First-principles data

Task: estimate the hybrid DFT (HSE06) result for monoclinic silver carbonate.
Answer: calculated E_gap 2.06 eV
As measured, Ag2CO3 (P21/m) has a band gap of 2.5 eV (monoclinic).

Q: What does hybrid DFT (HSE06) give for Li2ZnGeO4 [Pc]?
A: The calculated E_gap is 5.12 eV.

Task: estimate the DFT (r2SCAN) result for Nd2Ru2O7 [Fd-3m] (no spin) (remark: 4f levels left out).
Answer: calculated E_gap 0.00 eV

Q: What does hybrid DFT (HSE06) give for Sr3SiO5 [I4/mcm]?
A: The calculated E_gap is 5.56 eV.

Q: What does r2SCAN+rVV10 give for SnAgEr [P63mc] (remark: 4f levels left out)?
A: The calculated E_gap is 0.00 eV.

Task: estimate the r2SCANh result for Sn7Be8ZrAs16 [I-4].
Answer: calculated E_gap 1.35 eV

Task: estimate the hybrid DFT (HSE06) result for HgTeSe2 [C2/m].
Answer: calculated E_gap 0.94 eV

Q: What does r2SCAN+rVV10 give for GaLa3Se2 [Fddd]?
A: The calculated E_gap is 0.00 eV.

Task: estimate the hybrid DFT (HSE06) result for bismuth oxytelluride [I4/mmm].
Answer: calculated E_gap 0.35 eV

Task: estimate the DFT (r2SCAN) result for Hg2ZnO3 [Cmc21].
Answer: calculated E_gap 0.00 eV

Task: estimate the hybrid DFT (HSE06) result for anatase-type zirconia [I41/amd].
Answer: calculated E_gap 5.55 eV
As measured, ZrO2 (P21/c) has a band gap of 5.5 eV.

Q: What does hybrid DFT (HSE06) give for ZnSrPF [P4/nmm]?
A: The calculated E_gap is 1.71 eV.

Q: What does hybrid DFT (HSE06) give for Ca4CoO6 [R-3c]?
A: The calculated E_gap is 2.93 eV.

Q: What does DD-r2SCANH with spin-orbit coupling give for SnPb3K8Cl16 [C2/m]?
A: The calculated E_gap is 4.85 eV.

Task: estimate the hybrid DFT (HSE06) result for Zr4ZnN3 [P63/mmc].
Answer: calculated E_gap 0.00 eV

Q: What does HSEsol give for SnHgAg2SeS3 [Cm]?
A: The calculated E_gap is 0.73 eV.